Simulation summary

We ran optB86b-vdW on FeMnPtPd₂Ni₃ (Pm) and found that its electronic DOS in a window of about ±0.4 eV centered on the Fermi energy is 1.087 states/eV per atom, its spin polarization near the Fermi level is -41.55 % and its maximum local spin moment is 3.488 μ_B.
We ran DFT-LDA on the (101) surface plane of KRh₂P₂ (I4/mmm) (t_film = 7.4 Å) and found that its vacuum work function is 4.66 eV.
When Ir21Al2Cd (Immm) is calculated with GFN1-xTB (tight binding) (remark: doubtful: it includes the strain energy of another functional's geometry), the enthalpy of mixing ΔH_mix from the Fm-3m end members Ir₇Cd and Ir₇Al is 12.51 meV per atom.
We ran v2-sregTM on Cu4Pd2Co8NiPt (I4/mmm) and found that its electronic DOS in a window of about ±0.4 eV centered on the Fermi energy is 0.938 states/eV per atom, its spin polarization near the Fermi level is -66.98 % and its maximum local spin moment is 1.875 μ_B.
We ran r2SCAN meta-GGA on the neutral Cu interstitial (Cuᵢ) in Ga₆NP₅ (C222) (24-atom simulation cell) and found that its maximum change in position of a host atom is 0.094 Å.
We ran WC on Co₂Al₅ (P6₃/mmc) (remark: doubtful: it includes the strain energy of another functional's geometry) and found that its formation energy from the elements is -0.48 eV per atom. As measured, Co2Al5 (P63/mmc) has a formation enthalpy of -70 kcal/mol (hexagonal).
We ran DFT-LDA on the (110) surface plane of Sc₃Ni₂Ga (P4/mmm) (t_film = 6.7 Å) (remark: doubtful: it includes the strain energy of another functional's geometry) and found that its specific surface energy is 1.57 J m-2.
When Ta2Nb2Ru5Co (Cm) is calculated with DFT (PBEsol), the electronic DOS in a window of about ±0.4 eV centered on the Fermi energy is 0.629 states/eV per atom and the enthalpy of mixing ΔH_mix from the C2/m end members Nb₄Ru₅Co and Ta₄Ru₅Co is 0.253 meV per atom.
When Cd₂Sn₂PAs₃ (C2) is calculated with SevenNet-0 (machine-learned potential), the isotropic shear modulus μ (Hill approximation) is 14.00 GPa, the Hill-averaged Young's modulus is 38.17 GPa, the ν_H is 0.364, the longitudinal sound velocity v_l (polycrystalline) is 3.535 km/s, the transverse acoustic velocity v_T in polycrystalline form is 1.636 km/s and the elastic Debye temperature θ_D is 179.6 K.
When Sr₂RuNiSi₂ (P-4m2) is calculated with r²SCAN+rVV10, the electronic DOS in a window of about ±0.4 eV centered on the Fermi energy is 0.496 states/eV per atom.
When the (11-20) surface plane of MgScS₂ (R-3m) (t_film = 10.8 Å) is calculated with DFT (PBEsol), the electronic DOS in a window of about ±0.2 eV centered on the Fermi energy is 0.624 states/eV per atom.
When TiPdZnAl (F-43m) is calculated with HSE06 hybrid DFT (remark: doubtful: it includes the strain energy of another functional's geometry), the formation energy from the elements is -0.57 eV per atom.
When the (110) surface plane of Li₂CaGe (Fm-3m) (t_film = 6.9 Å) is calculated with DFT (PBEsol), the specific surface energy is 0.85 J m-2.
When GaAl₇P₄As₄ (Cm) is calculated with r²SCAN+SOC, the calculated largest energy gap near the Fermi level is 1.677 eV and the calculated gap between the highest occupied and lowest unoccupied levels is 1.677 eV.
When the (110) surface plane of Ba₂EuReO₆ (Fm-3m) (t_film = 8.9 Å) is calculated with DFT (PBEsol) (remark: not the ground state), the mean NN distance is 2.118 Å, the slab thickness between the outermost nuclei is 8.254 Å and the minimum distance between any two atoms is 1.802 Å.
When a neutral vacancy on the Se sublattice (VSe) (site 8 of 8) in In₅Ga₃Se₈ (Pm) (32-atom simulation cell) is calculated with r²SCAN+D3(BJ), the average outward displacement of the defect's nearest neighbors is -0.187 Å and the maximum change in position of a host atom is 0.451 Å.
When the (010) surface plane of Ti₂V₂C₃ (C2/m) (t_film = 6.0 Å) is calculated with r2SCAN meta-GGA (remark: doubtful), the vacuum work function is 3.50 eV.
We ran vdW-DF-C09 on Hf on the Y site (HfY) in YInSe₂ (R-3m) (substituted fraction x = 1/7) (remark: doubtful: it includes the strain energy of another functional's geometry) and found that its energy of substitution is 2.43 eV.
When the (110) surface plane of Hf₂Zr₂VN₅ (C2/m) (t_film = 11.9 Å) is calculated with HISS, the electronic DOS in a window of about ±0.2 eV centered on the Fermi energy is 0.199 states/eV per atom, the spin polarization near the Fermi level is 34.63 % and the maximum local spin moment is 2.227 μ_B.
We ran r2SCAN meta-GGA on the (100) surface plane of Ti₃CuGa₃ (C2/m) (t_film = 9.8 Å) and found that its mean NN distance is 2.543 Å, its slab thickness between the outermost nuclei is 9.474 Å and its minimum distance between any two atoms is 2.394 Å.
When O on the S site (OS) in Cs₃KS₂ (P-4m2) (substituted fraction x = 1/8) is calculated with AM05, the calculated largest energy gap near the Fermi level is 1.681 eV and the calculated gap between the highest occupied and lowest unoccupied levels is 1.681 eV.
When double perovskite LiLa₂MoO₆ is calculated with HSE06 hybrid DFT, the lattice parameter along the a axis is 5.551 Å, the b lattice parameter is 5.735 Å and the c-axis lattice parameter is 9.702 Å. In the lab, it shows a = 5.594, b = 5.692 Å (299.7 K, neutron powder diffraction, on the paper's own axes).
We ran HSE06 hybrid DFT on Ta₃NbAu₈ (Immm) and found that its volume is 17.1 Å³/atom.
When Lu on the La site (LuLa) in La₂NiCuGe₂ (P-6m2) (substituted fraction x = 1/8) is calculated with r2SCAN meta-GGA, the lattice parameter along the a axis is 4.184 Å, the c-axis lattice parameter is 8.408 Å, the average bond length at the dopant site (12 nearest neighbors) is 3.147 Å and the per-atom volume change ΔV/V_0 is -2.111 %.
We ran EAM (force field) on Ti3MoAl2 (P-3m1) and found that its bulk elastic modulus is 104 GPa.
When the (010) surface plane of SrLaIr₂Ge₄ (Amm2) (t_film = 6.6 Å) is calculated with DFT (PBEsol), the electronic DOS in a window of about ±0.2 eV centered on the Fermi energy is 0.701 states/eV per atom.
We ran DFT (PBEsol) on Mo on the Sn site (MoSn) in rock-salt SnSe (substituted fraction x = 1/16) (remark: doubtful) and found that its energy of substitution is 2.27 eV.
We ran PBEsol+DMFT on Ru₄IrRhCo₈ (Pm) and found that its largest long-lived d-shell local moment in the paramagnetic state is 0.736 μ_B, its highest instantaneous on-site magnetic moment of the d electrons is 1.629 μ_B and its quasiparticle mass enhancement is 1.844.
We ran GAM on Zr on the Hf site (ZrHf) in HfTi₅N₅ (C2/m) (substituted fraction x = 1/4) and found that its electronic DOS in a window of about ±0.4 eV centered on the Fermi energy is 0.487 states/eV per atom.
We ran r2SCAN meta-GGA on Bi₃SbO₂S₄ (Cm) and found that its electron effective mass is 0.42 m0.
When the (100) surface of HfTiB4 (I-4m2) (4.8 Å film) is calculated with HSE03 (remark: doubtful: it includes the strain energy of another functional's geometry), the specific surface energy is 3.98 J m-2.
We ran SOGGA on the (010) surface plane of CuGeNO (Pmc2₁) (t_film = 20.2 Å) and found that its calculated lowest direct band-gap energy E_dir is 1.066 eV.